WSrBa2O6 [C2/m, No. 12], biaxially strained by +0.75% in the (010) plane
functional: r2SCAN
cell volume per atom: 16.1 Å³ per atom

C22H12N2O2S [P-1, No. 2], external pressure of 1 GPa
functional: HSE06+D3(BJ)
remark: doubtful: the cell isn't fully relaxed
cell volume per atom: 9.3 Å³ per atom
measured: C22H12N2O2S (P-1) at ambient pressure: volume 10.21 Å³/atom (173 K, diffraction)

BiIn2Cu3 [Amm2, No. 38]
functional: r2SCAN
cell volume per atom: 19.7 Å³ per atom

carbonyl sulfide [R3m, No. 160], external pressure of 1 GPa
functional: HSE06+D3
cell volume per atom: 20.0 Å³ per atom

Ni9MoAs2 [P4/mmm, No. 123], biaxially strained by +3.6% in the (110) plane
functional: SevenNet-l3i5 (machine-learned potential)
cell volume per atom: 12.0 Å³ per atom

IrO2 [Pa-3]
functional: PET-OMat-S (machine-learned potential)
cell volume per atom: 10.0 Å³ per atom
measured: IrO2 (P42/mnm): volume 10.68 Å³/atom (diffraction)

AuCs5O2Se [P4/mmm, No. 123]
functional: MACE-MPA-0 (machine-learned potential)
cell volume per atom: 38.9 Å³ per atom

Ir2MnTa [Pmmm, No. 47], external pressure of 2 GPa
functional: PET-OMat-S (machine-learned potential)
remark: not the ground state
cell volume per atom: 14.6 Å³ per atom

Co4FeMn5 [P4/mmm, No. 123]
functional: SevenNet-l3i5 (machine-learned potential)
cell volume per atom: 10.7 Å³ per atom

Mg2CdZnSe4 [I-42m]
functional: vdW-DF2
cell volume per atom: 28.3 Å³ per atom

ordered Hg0.4Mg0.6S0.8Se0.2 [R3m, No. 160]
functional: PBEsol
cell volume per atom: 24.4 Å³ per atom

ordered Ba0.75Ca0.25TaIr [I4mm, No. 107]
functional: r2SCAN
cell volume per atom: 26.8 Å³ per atom